We ran r²SCAN on Ca2Ge3O8 in C2/m (remark: without LO-TO splitting) and found that its highest phonon wavenumber at q = 0 (without LO–TO splitting) is 706 cm^-1. When Sr2SiS4 in P21/m is calculated with r²SCANh (remark: without LO-TO splitting), the highest phonon wavenumber at q = 0 (without LO–TO splitting) is 552 cm^-1. We ran r²SCAN on CrY2O6 in I-42m, No. 121 (remark: without LO-TO splitting) and found that its highest phonon wavenumber at q = 0 (without LO–TO splitting) is 980 cm^-1. When calcium ferrite-type strontium indium oxide is calculated with r²SCAN+rVV10 (remark: without LO-TO splitting), the highest phonon wavenumber at q = 0 (without LO–TO splitting) is 611 cm^-1. When Li4Mn2Ti3V3O16 in P1 is calculated with r²SCAN+U (remark: without LO-TO splitting), the highest phonon wavenumber at q = 0 (without LO–TO splitting) is 793 cm^-1. We ran HSEsol on AlAgTeS in Cc, No. 9 (remark: without LO-TO splitting) and found that its highest phonon wavenumber at q = 0 (without LO–TO splitting) is 432 cm^-1. When GeSi2O6 in C2 is calculated with r²SCAN (remark: without LO-TO splitting), the highest phonon wavenumber at q = 0 (without LO–TO splitting) is 1116 cm^-1. We ran r²SCAN+rVV10 on defect chalcopyrite zinc indium selenide (remark: without LO-TO splitting) and found that its highest phonon wavenumber at q = 0 (without LO–TO splitting) is 220 cm^-1. When Zr6RaO13 in P-1, No. 2 is calculated with r²SCANh (remark: without LO-TO splitting), the highest phonon wavenumber at q = 0 (without LO–TO splitting) is 796 cm^-1. We ran HSEsol on Cs2Te3 in Cmc2_1, No. 36 (remark: without LO-TO splitting) and found that its highest phonon wavenumber at q = 0 (without LO–TO splitting) is 176 cm^-1. We ran r²SCANh on brownmillerite In2Sr2O5 (remark: without LO-TO splitting) and found that its highest phonon wavenumber at q = 0 (without LO–TO splitting) is 703 cm^-1. We ran r²SCAN+rVV10 on CaAl2O4 in P21/m (remark: without LO-TO splitting) and found that its highest phonon wavenumber at q = 0 (without LO–TO splitting) is 767 cm^-1. Experiment gives Dy2O3 (Ia-3) a highest zone-centre phonon of 589 cm⁻¹ (powder, Raman). We ran r²SCAN0 on B-type dysprosium(III) oxide (remark: without LO-TO splitting) and found that its highest phonon wavenumber at q = 0 (without LO–TO splitting) is 639 cm^-1. When cadmium hydroxide chloride (Cd(OH)Cl) in P6_3mc, No. 186 is calculated with r²SCAN+D4 (remark: without LO-TO splitting), the highest phonon wavenumber at q = 0 (without LO–TO splitting) is 3731 cm^-1. When Ba2AsCl in R-3m, No. 166 is calculated with HSEsol (remark: without LO-TO splitting), the highest phonon wavenumber at q = 0 (without LO–TO splitting) is 154 cm^-1. When Lu6Ba4O13 in Iba2, No. 45 is calculated with r²SCAN (remark: without LO-TO splitting), the highest phonon wavenumber at q = 0 (without LO–TO splitting) is 745 cm^-1. We ran r²SCAN+U on CoBiTeO6 in P-31c, No. 163 (remark: without LO-TO splitting) and found that its highest phonon wavenumber at q = 0 (without LO–TO splitting) is 713 cm^-1. We ran r²SCAN on Cu2SrGeSe4 in Ama2, No. 40 (remark: without LO-TO splitting) and found that its highest phonon wavenumber at q = 0 (without LO–TO splitting) is 280 cm^-1. We ran r²SCANh on DyO2H2Br in P2_1/m, No. 11 (remark: without LO-TO splitting) and found that its highest phonon wavenumber at q = 0 (without LO–TO splitting) is 3751 cm^-1. We ran r²SCAN+U on lithium cobalt(II) phosphate (LiCoPO4) in Cc, No. 9 (remark: without LO-TO splitting) and found that its highest phonon wavenumber at q = 0 (without LO–TO splitting) is 1089 cm^-1. When NiBa3O4 in R3c, No. 161 is calculated with r²SCAN (remark: without LO-TO splitting), the highest phonon wavenumber at q = 0 (without LO–TO splitting) is 588 cm^-1. We ran r²SCANh on pyrochlore holmium tin oxide (remark: without LO-TO splitting) and found that its highest phonon wavenumber at q = 0 (without LO–TO splitting) is 771 cm^-1. We ran r²SCANh on GaInAg2O4 in C2/m, No. 12 (remark: without LO-TO splitting) and found that its highest phonon wavenumber at q = 0 (without LO–TO splitting) is 653 cm^-1. When Rb2Zn2O3 in P21/c is calculated with r²SCAN (remark: without LO-TO splitting), the highest phonon wavenumber at q = 0 (without LO–TO splitting) is 568 cm^-1.